First-principles data

Calculations on Ta2BSe2 (space group P-3m1) with r²SCAN+rVV10 yield a ΔHf of -0.91 eV atom⁻¹.
Calculations on CsBaF3 (space group R-3) with r²SCAN yield a ΔHf of -3.57 eV atom⁻¹.
With r²SCAN, we obtain for La2CrMoO6 (space group P21/c) a ΔHf of -2.99 eV atom⁻¹.
Calculations on ordered K0.4Na2.6Bi (space group I4/mmm) with r²SCAN+rVV10 yield a ΔHf of -0.50 eV atom⁻¹.
With r²SCAN+U, we obtain for LiMnSi2O6 (space group P21/c) a ΔHf of -2.74 eV atom⁻¹.
With r²SCAN, we obtain for Na2UTiO6 (space group R-3) a ΔHf of -2.95 eV atom⁻¹.
With PBE, we obtain for LaBiCu2S4 (space group P2_1) a ΔHf of -0.85 eV atom⁻¹.
Calculations on Ga2Te5 (digallium pentatelluride) (space group I4/m) (nonmagnetic calculation) with r²SCAN yield a ΔHf of -0.30 eV atom⁻¹.
With r²SCAN, we obtain for BaMnIrO6 (space group P312) a ΔHf of -1.79 eV atom⁻¹.
With r²SCAN, we obtain for LaCu4Si2 (space group Cmmm) a ΔHf of -0.40 eV atom⁻¹.
Calculations on Li2HgCl4 (space group I-4) with HSEsol yield a ΔHf of -1.42 eV atom⁻¹.
With r²SCAN+U+rVV10, we obtain for NbVCl6 (space group R3) a ΔHf of -1.53 eV atom⁻¹.
With PBEsol, we obtain for CsTlTa2O6 (space group P4mm) a ΔHf of -2.42 eV atom⁻¹.
As measured, PbI2 (P-3m1) has a formation enthalpy of -175.5 kJ/mol (standard enthalpy quoted from a thermochemical table). With r²SCAN+rVV10, we obtain for PbI2 (plumbous iodide) (space group Pnma) a ΔHf of -0.69 eV atom⁻¹.
Calculations on VNiAs (space group Pnma) with r²SCAN yield a ΔHf of -0.50 eV atom⁻¹.
Calculations on CuHg2AsSe4 (space group Cm) with r²SCAN yield a ΔHf of -0.19 eV atom⁻¹.